CuGaSTe (Pm) by PET-OMat-S (machine-learned potential) → B0 21 GPa
Re3Mn3Pt2 (Amm2) by PET-OMat-S (machine-learned potential) → B0 277 GPa
Ni₅Au₂ (C2/m, no. 12) by EAM (force field) → B0 135 GPa
Ga6P2AsSb3 (Pmm2) by DFT-r2SCAN → B0 65 GPa
Au by DFT-r2SCAN → B0 155 GPa; vs experiment: bulk modulus = 173 GPa (fcc, 293 K, adiabatic, from elastic moduli)
InB₅P₆ (Cm, no. 8) by PET-OMAD-S (machine-learned potential) → B0 136 GPa
WVO4 (Cmmm) by MACE-MPA-0 (machine-learned potential) (remark: doubtful: it relaxed to a cell whose proportions differ from the given one's by over 8%) → B0 186 GPa
ZrSSe (P3m1, no. 156) by PBE+D3(BJ) → B0 38 GPa
Sc₂GaAlO₆ (Cm, no. 8) by SevenNet-0 (machine-learned potential) → B0 155 GPa
Nb by DFT-PBEsol → B0 184 GPa; vs experiment: bulk modulus = 171.8 GPa (bcc, single crystal)
RuCo₂NiSi₈ (P2/m, no. 10) by PET-OMat-S (machine-learned potential) → B0 163 GPa
cubic BAs (F4̄3m, no. 216) by DFT (LDA) → B0 144 GPa; vs experiment: bulk modulus = 148 GPa (cubic)
Hg₂ZnCd₃SSe₅ (P3m1, no. 156) by DFT-PBE → B0 46 GPa
KLaZr2O6 (Pmm2) by SevenNet-0 (machine-learned potential) → B0 127 GPa
willemite-II Si₃N₄ by DFT-r2SCAN → B0 274 GPa; vs experiment: Si3N4 (β, P63/m): bulk modulus = 234 GPa
SrMgGe (F4̄3m, no. 216), fixed CaMgGe cell by DFT-PBEsol → B0 60 GPa
TiO2 (Fd-3m) by DFT-r2SCAN → B0 117 GPa; vs experiment: TiO2 (tetragonal): bulk modulus = 206 GPa (polycrystal, 293 K)
Ga2O3 (R-3c), on the lattice of Al2O3 by PET-MAD-S 1.6 (machine-learned potential) → B0 396 GPa; vs experiment: unstrained Ga2O3 (R-3c): bulk modulus = 220 GPa (powder, synchrotron X-ray diffraction in a diamond-anvil cell)
InB₂N₂P (P3m1, no. 156) by MACE-MPA-0 (machine-learned potential) (remark: doubtful: it relaxed to a cell whose proportions differ from the given one's by over 8%) → B0 184 GPa
WCoSi₄ (P4/mmm, no. 123) by SevenNet-l3i5 (machine-learned potential) → B0 189 GPa
L12 LuAl3 (Pm-3m) by DFT-PBEsol → B0 86 GPa
SnSi₇Ge₈ (P4̄m2, no. 115) by GFN1-xTB (tight binding) → B0 75 GPa
CsCl-type TiCu by PET-OMAD-S (machine-learned potential) → B0 131 GPa
Ag (Fm-3m) by DFT-r2SCAN → B0 105 GPa; vs experiment: bulk modulus = 103.6 GPa (fcc, 298 K)
MgZn₅STe₅ (P3m1, no. 156) by DFT-r2SCAN → B0 49 GPa
CuCo₆Ni₅ (P3m1, no. 156) by EAM (force field) → B0 166 GPa
MgNiO₂ (C2/m, no. 12) by DFT-PBE (remark: doubtful) → B0 169 GPa
CdZnSn2O6 (R3) by DFT-PBE → B0 126 GPa
SnGe₅Te₆ (Pm, no. 6) by PET-MAD-S 1.6 (machine-learned potential) → B0 28 GPa
B1 HfC by DFT-PBE → B0 241 GPa; vs experiment: bulk modulus = 243 GPa (rock salt, single crystal, from measured single-crystal elastic constants)
Al₈As₇Sb (Pmm2, no. 25) by PET-OMat-S (machine-learned potential) → B0 64 GPa
CsPbI3 (Pm-3m), on the lattice of CsPbBr3 by DFT-r2SCAN → B0 39 GPa; vs experiment: unstrained CsPbI3 (Pnma): bulk modulus = 14 GPa (powder, synchrotron XRD in a diamond anvil cell)